revTPSS predicts that ferroelectric NaNO2 has a calculated minimum direct band gap of 2.96 eV. Measurements on it find an optical gap of 3.14 eV (single crystal, 298 K, approximate, optical absorption edge).
rev-vdW-DF2 gives PbVO3Cl [Pnma] a volume per atom of 16 Å³ per atom.
r²SCANh predicts that CuSr2O2Cl2 [I4/mmm] has a volume per atom of 18 Å³ per atom. Measurements on CuSr2O2Cl2 (I4/mmm) find a volume of 17.63 Å³/atom (diffraction).
rev-vdW-DF2 predicts that TiMgLa2O6 [P21/c] has a lattice parameter along the a axis of 5.558 angstrom, a lattice parameter b of 5.601 angstrom, a c lattice constant of 9.622 angstrom and a beta of 125.19 degrees. As measured, TiMgLa2O6 (P21/c) has a = 5.564 Å (powder XRD, on the paper's own axes).
HSEsol predicts that AlI3 [P21/c] has a calculated minimum direct band gap of 4.15 eV.
rVV10 gives CuLa3GeSe7 [P63] a volume per atom of 27 Å³ per atom. As measured, it has a volume of 25.46 Å³/atom (diffraction).
PBE0 gives CsCl-type CdTm [Pm-3m] a ΔEf of -0.4 eV per atom.
GGA-PBEsol gives MoOCl2 [C2/m] a ΔEf of -1.4 eV per atom. Experiment gives MoOCl2 (C2/m) a formation enthalpy of -126 kcal/mol, or -1.37 eV/atom (298 K).
revPBE+D3 predicts that ZnSe has a maximum Gamma-point phonon wavenumber with the LO-TO correction of 253 1/cm and a longitudinal optical phonon frequency at the Γ point of 253 1/cm. In the lab, it shows a zone-centre LO phonon of 250 cm⁻¹ (300 K, Raman).
HSE06 hybrid DFT predicts that ureyite (CrNaSi2O6) has a ΔEf of -2.7 eV per atom.
BEEF-vdW predicts that heazlewoodite (Ni3S2) has a lattice parameter along the a axis of 5.771 angstrom and a c lattice constant of 7.172 angstrom. Measurements on it find a = 5.738, c = 7.126 Å (X-ray powder diffraction).
rVV10 gives MoPt2-type Pt2V a lattice parameter along the a axis of 2.774 angstrom, a lattice parameter b of 3.842 angstrom and a c lattice constant of 8.520 angstrom. As measured, Pt2V (Immm) has a = 2.724, b = 8.302 Å (X-ray powder diffraction, on the paper's own axes).
HSEsol gives Nb2K3AsSe11 [Cc] a volume per atom of 28 Å³ per atom. Experiment gives it a volume of 27.76 Å³/atom (diffraction).
PBE0 gives TmIn3 [Pm-3m] a volume per atom of 24 Å³ per atom. Experiment gives it a volume of 23.72 Å³/atom (diffraction).
r2SCAN meta-GGA predicts that CaMg2Bi2 [P-3m1] has a ΔEf of -0.7 eV per atom.
vdW-DF-cx gives half-Heusler ZrCoSb [F-43m] a P-wave velocity of 5.62 km s⁻¹, a shear wave velocity of 3.19 km s⁻¹ and a Debye temperature of 399 K. Measurements on ZrCoSb (F-43m) find a longitudinal speed of sound of 5.488 km/s (half-Heusler, ceramic), a transverse speed of sound of 3.134 km/s (quoted via Li et al. 2015) and a Debye temperature of 392 K (polycrystal, from elastic constants, from speeds of sound).
r²SCAN0 predicts that omeiite (OsAs2) [Pnnm] has a calculated VBM–CBM gap of 2.1 eV. Experimentally, it has an optical gap of 0.9 eV (300 K, direct).
BLYP gives CdYCsSe3 [Cmcm] a lattice parameter along the a axis of 4.395 angstrom, a lattice parameter b of 16.826 angstrom and a c lattice constant of 11.485 angstrom. Experimentally, CdYCsSe3 (Cmcm) has a = 4.239, b = 15.819, c = 11.064 Å (153 K, diffraction, on the paper's own axes).
DD-RSH-CAM gives Li2SO4·H2O [P21] (on the r2SCAN structure) a calculated minimum direct band gap of 11.17 eV.
r²SCAN+rVV10, under hydrostatic pressure predicts that wolframite-type WMnO4 has a bulk elastic modulus of 144 GPa. Measurements on it find a bulk modulus of 131 GPa (single crystal, high-pressure single-crystal diffraction of Macavei and Schulz).
AM05 predicts that CdNa2Ge2Se6 [Cc] has a calculated minimum direct band gap of 1.51 eV.
revPBE+D3 predicts that VNa3B6O13 [P212121] has a ΔEf of -2.3 eV per atom.
AM05 predicts that MgZn2-type Mn2Hf has a volume per atom of 13 Å³ per atom. When Mn2Hf (P63/mmc) is measured, the volume is 14.79 Å³/atom (diffraction).
HSE06+D3 gives W3Eu2O12 [C2/c] (remark: D3 may have made this false) a ΔEf of -2.5 eV per atom.